Calculated properties

PET-MAD-S 1.6 (machine-learned potential) run on BaGa2Se4 [Cccm], +2.25% biaxial strain in the (010) plane finished: atomic volume = 30 Å³ per atom
TASK run on SrSiO3 [Pm-3m] finished: theoretical band-gap energy = 5.3 eV
B3PW91 run on CsCu2P [I41/amd], at a pressure of 1 GPa finished: theoretical band-gap energy = 2.1 eV
DFT (PBEsol) run on Li2PbF6 (lithium hexafluoroplumbate) [R3] finished: frequency of the lowest Γ-point optical mode (negative values denote imaginary frequencies) = 128.4 cm-1, average ε∞ = 2.429, mean long-wavelength refractive index = 1.559, optical birefringence (extraordinary minus ordinary) = -0.060
DFT-LDA run on BaCdNH [P63mc] (remark: doubtful: it includes the strain energy of another functional's geometry) finished: ΔHf = -0.5 eV atom⁻¹
DFT-LDA run on monoclinic gallium(III) sulfide [Cc], +3.38% shear deformation between [001] and [010] finished: direction-averaged hole mass mh (harmonic mean) = 0.769 m0
HISS run on hcp Ar [P63/mmc], at 4 GPa finished: electron band mass = 0.49 m0 [lab value: Ar (solid, Fm-3m) at ambient pressure: electron mass 0.5 m_e (from Wannier series of Xe impurity, impurity exciton spectra)]
r2SCAN+D3(BJ) run on ordered In0.25Ga0.75S [R3m], at a pressure of 4 GPa finished: atomic volume = 21 Å³ per atom
SCAN run on LiLuCl4 [I41/a], (100) plane strained biaxially by +2.4% finished: theoretical band-gap energy = 5.2 eV
PET-OMat-S (machine-learned potential) run on CaSnN2 [Pmmn] finished: isotropic shear modulus μ (Hill approximation) = 43.62 GPa, Hill-averaged Young's modulus = 112.7 GPa, polycrystalline Poisson's ratio ν (Hill average) = 0.291, longitudinal wave velocity of the polycrystalline aggregate = 5.494 km/s, aggregate shear-wave velocity VS = 2.982 km/s, θD from the mean sound velocity = 394.7 K
SCAN+rVV10 run on Au3Ga [R3] (remark: doubtful: it includes the strain energy of another functional's geometry) finished: ΔHf = -0.1 eV atom⁻¹
DFT (PBEsol) run on TiAu2 [I4/mmm], +1.2% shear deformation between [100] and [001] finished: net magnetization = 0.1 μB per atom
r2SCAN meta-GGA run on tetragonal strontium stannate, -2.4% uniaxial strain parallel to [110] finished: absorption edge at α = 10 μm⁻¹ = 4.223 eV, reflectance (589 nm) = 11.28 %, refractive index n (λ = 589 nm) = 2.011, imaginary part of the refractive index at 589 nm = 0.000, refractive index n (λ = 193 nm) = 2.302, imaginary part of the refractive index at 193 nm = 0.326
LAK run on Nb2C [P-3m1], +2.25% biaxial strain in the (10-10) plane finished: theoretical band-gap energy = 0.0 eV [lab value: unstrained NbC0.5 (alloy, orthorhombic): band gap 0 eV (a metal, no gap)]
r2SCAN meta-GGA run on Ge4SSeTe2 [R3m], R3m-ordered, unlike-pair fraction 30% finished: atomic volume = 25 Å³ per atom
HSE06 hybrid DFT run on scheelite-type calcium molybdate [I41/a] finished: theoretical band-gap energy = 4.7 eV [lab value: band gap 3.87 eV (powder, optical band gap)]
HSE06 hybrid DFT run on TiWCSi [R3m] finished: D(E) averaged from about 0.2 eV below to about 0.2 eV above EF = 0.569 states/eV per atom, average vF = 4.708 10⁵ m/s
HSE06 hybrid DFT run on MgCd3S2Se2 [R3m], (0001) plane strained biaxially by +1% finished: atomic volume = 21 Å³ per atom
DFT (PBEsol) run on CsScH2P2O8 [P21/c] finished: static dielectric constant = 9
DFT (PBEsol) run on Be3Cd3SeTe5 [P3m1], cell parameters taken from Be3Zn3SeTe5 finished: electron band mass = 0.20 m0
r2SCAN meta-GGA run on ZrVCu2Ga4 [P4mm], +3% uniaxial strain along [100], other dimensions held finished: D(E) averaged from about 0.2 eV below to about 0.2 eV above EF = 0.517 states/eV per atom, E_strain = 8.398 meV atom⁻¹, uniaxial stress (+ tensile, − compressive) = 5.740 GPa
HSE06+D3 run on HfS2Br2 [C2/m], (001) plane strained biaxially by +3% finished: a-axis lattice constant = 6.895 Å, lattice constant b = 12.31 Å, cell length c = 7.061 Å, ρ = 4.783 g/cm3, mean nearest-neighbour distance = 2.422 Å, minimum distance from S to its nearest neighbors = 2.048 Å
r2SCAN+SOC run on La2Cu2O5 [Pbam], +2.4% biaxial strain in the (001) plane finished: theoretical band-gap energy = 0.0 eV
DFT (PBEsol) run on HfMn2Zn3 [P4/mmm], on the lattice of HfTi2Zn3 finished: theoretical band-gap energy = 0.0 eV